Calculated properties

CdPO3 (space group R3) (+2.4% uniaxial strain along [0001], other dimensions held) was studied in DFT-LDA (remark: doubtful), where its m_h* (harmonic average over directions) equals 5.138 mₑ.
Within GGA-PBEsol, HfZr2TiO8 (space group Pm) (-1.5% biaxial strain in the (100) plane) is found to have a volume per atom of 10.9 Å³/atom.
Within B3LYP, Cd2SiGeAs4 (space group I-4) is found to have a computed bandgap of 1.12 eV.
hexagonal LuNi₅ (space group #191) was studied in GGA-PBE, where its magnetic moment equals 0.27 μB per atom.
La2Sc3N5 (space group Immm) was studied in PET-OMAD-S (machine-learned potential) (remark: without LO-TO splitting), where its top zone-centre optical mode equals 586 1/cm.
cubic ZrNbCl₆ (space group #225) was studied in GGA-PBE (remark: doubtful: it includes the strain energy of another functional's geometry), where its formation energy per atom equals -1.36 eV atom⁻¹.
Within PET-OMAD-S (machine-learned potential), tetragonal In₂AsBi (space group #115) is found to have a volume per atom of 25.7 Å³/atom.
monoclinic InGa₅N₆ (space group #8) (+3% axial strain in the [100] direction) was studied in PBE0@PBE, where its computed bandgap equals 2.90 eV.
monoclinic NiCu₂Al (space group #10) was studied in revTPSS, where its formation energy per atom equals -0.24 eV atom⁻¹.
Within MACE-MPA-0+D3(BJ) (machine-learned potential), monoclinic NbS₂Cl₂ (space group #12) ([100] axis strained by -2.4%, remaining dimensions unchanged) is found to have an E_strain of 4.162 meV per atom and a stress along the uniaxial loading direction (positive for tension) of -2.583 GPa.
Within GGA-PBEsol, double perovskite Ba₂YNbO₆ (-3% axial strain in the [111] direction) is found to have a min. optical phonon freq. at Γ (imag. as negative) of -115.2 1/cm.
Within PBE+D3, tetragonal SrAg₂Si₂ (space group #139) ((001)-plane biaxial strain: +3%) is found to have a volume per atom of 20.6 Å³/atom. Experimentally, unstrained SrAg2Si2 (I4/mmm) has a volume of 20.11 Å³/atom (diffraction).
Within PET-OMAD-S (machine-learned potential), tetragonal ordered CsSn₀.₅Ge₀.₅I₃ (space group #83) (-2% axial strain in the [100] direction) is found to have an E_strain of 0.901 meV per atom and a stress along the uniaxial loading direction (positive for tension) of -0.324 GPa.
chalcopyrite LiInSe₂ was studied in DFT-LDA (remark: doubtful: it includes the strain energy of another functional's geometry), where its formation energy per atom equals -0.84 eV atom⁻¹.
tetragonal ordered BaZr₀.₅Hf₀.₅O₃ (space group #123) was studied in r2SCAN+rVV10, where its computed direct gap E_g,dir equals 4.052 eV.
Within r²SCAN, tetragonal HfSF₂ (space group #123) is found to have an elastic tensor component C33 of 349.7 GPa, an elastic tensor component C44 of 26.36 GPa, a Voigt-Reuss-Hill Poisson ratio ν_VRH of 0.297, a polycrystalline longitudinal sound velocity of 5.804 km/s, a speed of sound (shear waves, polycrystal) of 3.121 km/s and an elastic Debye temperature θ_D of 378.1 K.
hexagonal FeNbS₄ (space group #187) ((0001)-plane biaxial strain: +4.5%) was studied in rev-vdW-DF2, where its unit-cell parameter a equals 3.392 angstrom, its c-axis lattice parameter equals 11.29 angstrom, its crystal density equals 4.087 g/cc, its mean nearest-neighbour (NN) spacing equals 2.408 angstrom, its shortest S–neighbor distance in the first coordination shell equals 2.325 angstrom and its longest center-to-vertex distance in the S coordination polyhedron equals 2.492 angstrom.
Within GGA-PBEsol, a sheet of BaBrI is found to have a mean nearest-neighbour (NN) spacing of 3.283 angstrom, a thickness t measured between outermost atomic centres of 3.292 angstrom, a unit-cell parameter a of 4.977 angstrom and a mean bond length between the Ba site and its 6 nearest neighbours of 3.316 angstrom.
Within AM05, rhombohedral ordered Si₀.₅Ge₀.₃Sn₀.₂ (space group #160) ((0001)-plane biaxial strain: +1.5%) is found to have a near-Fermi-level density of states (DOS, window half-width ≈ 0.2 eV) of 0.055 states/eV per atom.
hexagonal LiRh (space group #187) (biaxially strained by -3% in the (0001) plane, cell otherwise fixed) was studied in DFT-LDA (remark: without LO-TO splitting), where its top zone-centre optical mode equals 491 1/cm.
hexagonal SiC (space group #187) was studied in rev-vdW-DF2, where its electron band mass equals 0.38 mₑ. In the lab, SiC (alpha, wurtzite, P63mc) shows an electron mass of 0.6 m_e (300 K).
orthorhombic ZnGeN₂ ((001)-plane biaxial strain: -2%) was studied in PBE+D3, where its m_h* (harmonic average over directions) equals 0.480 mₑ, its E_strain equals 11.23 meV per atom and its mean biaxial stress (tension positive) equals -7.915 GPa.
Within GLLB-SC, monoclinic CdHg₅Te₆ (space group #5) ((001)-plane biaxial strain: +1%) is found to have a m_h* (harmonic average over directions) of 0.658 mₑ.
hexagonal Pd₄PtGe (space group #187) (constrained to the Co₄PtGe lattice) was studied in GGA-PBEsol, where its near-Fermi-level density of states (DOS, window half-width ≈ 0.2 eV) equals 0.564 states/eV per atom.
Within optB88-vdW, hexagonal ordered TiSi₀.₅Ge₀.₅ (space group #187) ((0001)-plane biaxial strain: -0.8%) is found to have a volume per atom of 17.7 Å³/atom.
tetragonal PtNiAs (space group #129) (constrained to the RhNiAs lattice) was studied in GGA-PBEsol, where its mean nearest-neighbour (NN) spacing equals 2.359 angstrom and its mean bond length between the Pt site and its 13 nearest neighbours equals 2.794 angstrom.
Within GGA-PBE, orthorhombic In₂GaAs₃ (space group #44) (+6.75% [001]/[100] shear strain) is found to have a min. optical phonon freq. at Γ (imag. as negative) of 51.12 1/cm.
SnSi (space group Pmma) (-1% biaxial strain in the (010) plane) was studied in GGA-PBEsol, where its unit-cell parameter a equals 4.206 angstrom, its lattice constant b equals 4.205 angstrom, its c-axis lattice parameter equals 11.93 angstrom, its crystal density equals 4.623 g/cc, its mean nearest-neighbour (NN) spacing equals 2.542 angstrom and its shortest Si–neighbor distance in the first coordination shell equals 2.427 angstrom.
Within PET-OMat-S (machine-learned potential), MoReS4 (space group P-6m2) (remark: doubtful: it includes the strain energy of another functional's geometry) is found to have a formation energy per atom of -0.58 eV atom⁻¹.
A two-dimensional (2D) nanosheet of CdTeMoO₆ was studied in DFT-LDA, where its ionization potential (IP) equals 8.12 eV.
Within PBE+D3(BJ), trigonal ordered VS₁.₅Te₀.₅ (space group #156) is found to have a volume per atom of 18.1 Å³/atom.
monoclinic MoNbTi₂O₈ (space group #12) was studied in GGA-PBEsol, where its volume per atom equals 10.9 Å³/atom.